Calculated properties

TPSS predicts that ordered Ga0.375Al0.625Sb0.375As0.625 (space group Cm) (remark: doubtful: it includes the strain energy of another functional's geometry) has an energy of mixing ΔE_mix (reference states: Ga3Al5Sb8 and Ga3Al5As8, both in space group Cm) of 34.54 meV per atom.
HSE06 predicts that a (100) slab of low cristobalite (SiO2) (10.0 Å film) has an electron affinity χ of 4.7 eV. Experiment gives SiO2 (amorphous) an electron affinity of 0.9 eV (300 K, approximate).
RPBE predicts that TaSi2 (space group I4/mmm) has a ΔE_f of -0.4 eV atom⁻¹. In the lab, TaSi2 (P6222) shows a formation enthalpy of -115.9 kJ/mol, or -0.4004 eV/atom (298 K).
MACE-MPA-0 (machine-learned potential) predicts that Hf3Ge3N8 (space group R3) has an elastic tensor component C11 of 161.3 GPa, an elastic tensor component C12 of 101.8 GPa, an elastic tensor component C13 of 110.4 GPa, an elastic tensor component C33 of 212.2 GPa and an elastic tensor component C44 of 27.26 GPa.
LDA (VWN) predicts that a (111) surface slab of NiAg3 (about 9 Å thick, with Pt for the outermost Ag) has a total magnetic moment per atom of 0.2 Bohr magnetons per atom.
PBEsol predicts that the (10-10) surface of PtPb (space group P63/mmc) (3.7 Å film) has a D(E) averaged from about 0.2 eV below to about 0.2 eV above E_F of 0.598 states/eV per atom.
LDA predicts that In2Ga4P2SbAs3 (space group P1) has an energy of mixing ΔE_mix (reference states: InGa2PAs2 and InGa2PSb2, both in space group Imm2) of 8.543 meV per atom.
PBEsol predicts that the W2MoGeSi5(010) surface (space group Cm) (6.8 Å film) has an average nearest-neighbor distance of 2.544 Å, an extent of the slab's atomic coordinates along the surface normal of 4.963 Å and a shortest nearest-neighbor distance of 2.497 Å.
LDA predicts that a substitutional As impurity at the Se site (AsSe) in Bi2O2Se (space group I4/mmm) (1 in 5) (remark: doubtful) has a total spin magnetic moment of the cell of 0.991 μB.
PBEsol predicts that the NaZnSb(100) surface (space group P4/nmm) (6.6 Å film) has a workfunction of 3.5 eV.
MACE-MPA-0 (machine-learned potential) gives the neutral Si vacancy (VSi) (site 2 of 2) in ordered Ge0.25Si0.75O2 (space group C2) (24-atom cell, from the pure elements) a defect formation enthalpy ΔH_f of 16.0 eV.
LDA gives ordered PbGeSe0.5STe1.5 (space group Cm) a density of 6.933 g cm⁻³, an average nearest-neighbor distance of 2.601 Å, a lattice constant a of 20.72 Å, a lattice parameter b of 3.534 Å, a unit-cell edge length c of 7.180 Å and a ∠(a, c) of the conventional cell of 98.49 degrees.
LDA gives ordered W0.5Mo0.5Si2 (space group C2/m) a volume per atom of 13 Å³ per atom.
PET-OMat-S (machine-learned potential) gives RuIrSi4 (space group R-3m) a ΔE_f of -0.4 eV atom⁻¹.
rev-vdW-DF2 predicts that a substitutional Ti impurity at the Nb site (TiNb) in NbC (space group I4/mmm) (under -0.8% of biaxial strain in the (001) plane, 1 in 16) has a D(E) averaged from about 0.4 eV below to about 0.4 eV above E_F of 0.351 states/eV per atom.
PBEsol gives ordered Zn0.5Cd0.5Te (space group I-42d) a lattice constant a of 6.300 Å, a unit-cell edge length c of 12.49 Å, a density of 5.803 g cm⁻³, an average nearest-neighbor distance of 2.679 Å and a shortest nearest-neighbor distance of 2.636 Å.
PBEsol gives the neutral Ga vacancy (VGa) (site 2 of 2) in defect chalcopyrite HgGa2Se4 (35-atom cell) an average displacement of first-nearest-neighbor atoms away from the defect site of -0.589 Å and a maximum change in position of a host atom of 0.823 Å.
PBEsol predicts that Au2CuSn3 (space group P-6m2) has a ΔE_f of -0.2 eV atom⁻¹.
HSE06@PBE gives NaH (space group Fm-3m) a calculated width of the largest electronic gap close to E_F of 4.855 eV and a calculated HOMO-LUMO energy gap ΔE_HL of 4.855 eV.
PBE predicts that BaSn (space group Cmcm) has a ΔE_f of -0.7 eV atom⁻¹.
PBEsol predicts that the (11-20) surface of GeSi3 (space group R3m) (5.8 Å film, hydrogen-capped) has a z_max − z_min of the non-H nuclei in the slab of 3.880 Å and a d_min (non-H atoms only) of 2.340 Å.
HSE06@PBE predicts that the SnPb2S3(110) surface (space group I4/mmm) (11.9 Å film) has a calculated bandgap energy of 1.6 eV.
PBE predicts that the MnP-type CrP(100) surface (10.7 Å film) (remark: doubtful) has a workfunction of 4.9 eV.
r²SCAN predicts that S substituting for Se in CdIn2Se4 (space group P-42m) (1 in 16) has a substitution energy of -0.1 eV.
PBE predicts that ordered SrHf0.5Zr0.5O3 (space group C2/m) (remark: doubtful) has a reciprocal of the direction-averaged inverse hole effective mass of 2.250 m_0.
HSE06@PBE gives a sheet of InGaO2 (space group R3m) (2 layers) (remark: doubtful) an electron affinity χ of 5.6 eV.
PBE gives the (11-20) surface of delta-WN (space group P-6m2) (5.7 Å film) a workfunction of 4.5 eV. Experimentally, WN (phase not stated) has a work function of 5 eV.
r²SCAN predicts that the ordered SnS0.5Se0.5(11-20) surface (space group R-3m) (4.2 Å film) has an IP of 5.1 eV.
PBE+D3(BJ) predicts that a substitutional Br impurity at the Te site (BrTe) in Sb2Se2Te (space group R3m) (under +2% of biaxial strain in the (0001) plane, 1 in 7) has a lattice constant a of 4.189 Å, a unit-cell edge length c of 27.99 Å, an average distance from the dopant site to its 3 nearest neighbors of 3.043 Å and a volumetric strain based on volume per atom of -0.065 %.
r²SCAN gives B2 RuAl (space group Pm-3m) a lattice constant a of 2.982 Å. Experimentally, RuAl (Pm-3m) has a = 2.992 Å (diffraction).
optB88-vdW predicts that a substitutional Se impurity at the P site (SeP) in ThCr2Si2-type BaZn2P2 (1 in 10) has a D(E) averaged from about 0.4 eV below to about 0.4 eV above E_F of 0.140 states/eV per atom.
r²SCAN predicts that the BaNa2S2(11-20) surface (space group P-3m1) (11.4 Å film) has an electron affinity χ of 1.6 eV.